Calculated properties

| formula | space group | case | functional | remark | result | experimental value |
|---|---|---|---|---|---|---|
| FeCr3S4 | No. 121 | on the lattice of Cu3FeS4 | r2SCAN | - | magnetic moment 1.7 μB per atom | - |
| C20H12N4S4 | No. 15 | at 2 GPa | DD-RSH-CAM | - | calculated VBM–CBM gap 2.3 eV | - |
| calcium dioxide | No. 225 | - | LDA | doubtful: a missing or small moment may come from starting with too little spin, or none | D(E) averaged from about 0.2 eV below to about 0.2 eV above EF 1.906 states/eV per atom; ⟨vF⟩ 2.200 10⁵ m/s; energy per atom referenced to the I4/mmm structure 670.6 meV per atom | - |
| MoNb2O8 | No. 35 | +1% biaxial strain in the (001) plane | WC | doubtful | electron effective mass m* 2.13 m_0 | - |
| KFr3Br4 | No. 65 | +1.5% uniaxial strain along [010] | DD-r²SCANH | - | calculated Eg (direct) 6.723 eV | - |
| Cu2ZrSb | No. 194 | - | PET-OMat-S (machine-learned potential) | - | average volume per atom 18 Å^3/atom | - |
| ordered BaPdSe0.5S1.5 | No. 5 | - | LDA | doubtful: it includes the strain energy of another functional's geometry | energy relative to the ordered Pm structure -1.828 meV per atom | - |
| Zn2PdMg4 | No. 166 | - | r2SCAN | - | a-axis length 4.537 Å; c-axis length 21.75 Å; crystal density 4.297 g/cm³; average nearest-neighbor distance 2.717 Å | - |
| Ag2LaSrSi2 | No. 51 | - | PBEsol+D3(BJ) | - | D(E) averaged from about 0.4 eV below to about 0.4 eV above EF 0.570 states/eV per atom | - |
| WAs | No. 62 | - | r2SCAN | - | distance from W to its farthest first-shell neighbor 2.821 Å | - |
| BaSr2AlO4F | I4/mcm | - | PBEsol | - | directionally averaged hole effective mass (harmonic mean) 1.857 m_0 | - |
| ZnO2 | Pa-3 | +3% uniaxial strain along [111] | PET-MAD-S 1.6+D3(BJ) (machine-learned potential) | - | average volume per atom 10 Å^3/atom | - |
| C9H9ClO3 | No. 4 | at 1.5 GPa | HSE06+D3(BJ) | doubtful | electron effective mass m* 4.37 m_0 | - |
| stannite ZnCu2SiTe4 | - | - | r2SCAN | - | average volume per atom 27 Å^3/atom | - |
| RhCr | No. 51 | +5.4% shear strain between [010] and [001] | OFR2 | - | D(E) averaged from about 0.2 eV below to about 0.2 eV above EF 1.036 states/eV per atom; ⟨vF⟩ 3.381 10⁵ m/s; strain energy Es 12.93 meV per atom; stress in shear 6.018 GPa | - |
| Ga3CoTi4 | No. 25 | on the lattice of Zr4CoGa3 | BEEF-vdW | - | D(E) averaged from about 0.2 eV below to about 0.2 eV above EF 1.082 states/eV per atom | - |
| D022 niobium trialuminide | - | - | r2SCAN | - | lowest Γ-point phonon frequency excluding acoustic modes (imaginary reported as negative) 175.0 cm⁻¹ | - |
| LaFe4Al8 | I4/mmm | -2.25% biaxial strain in the (001) plane | r²SCAN+rVV10 | - | magnetic moment 0.5 μB per atom | - |
| LiLa2O3H | Immm | +4.5% shear strain between [100] and [010] | PBEsol | - | electron effective mass m* 0.62 m_0 | - |
| ordered W0.5Mo0.5Se0.75Te1.25 | No. 8 | at 4 GPa | r²SCAN+rVV10 | - | average volume per atom 22 Å^3/atom | - |
| Au3PdKC6N6 | No. 149 | - | vdW-DF3-opt2 | doubtful: the average over energy may be far from the value at the Fermi level itself, and can even change the other way | D(E) averaged from about 0.4 eV below to about 0.4 eV above EF 0.329 states/eV per atom | - |
| SrGeV2O8 | No. 147 | - | PBEsol | doubtful | electron effective mass m* 4.96 m_0 | - |
| cubic caesium lead bromide | - | - | PBEsol | - | average volume per atom 41 Å^3/atom | volume 40.45 Å³/atom (diffraction) |
| Sn8PdAgNi4 | No. 12 | -3% biaxial strain in the (001) plane, other dimensions held | HSE06 | - | D(E) averaged from about 0.4 eV below to about 0.4 eV above EF 0.250 states/eV per atom; strain energy Es 28.14 meV per atom; average in-plane stress (σxx + σyy)/2 (tensile > 0) -8.350 GPa | - |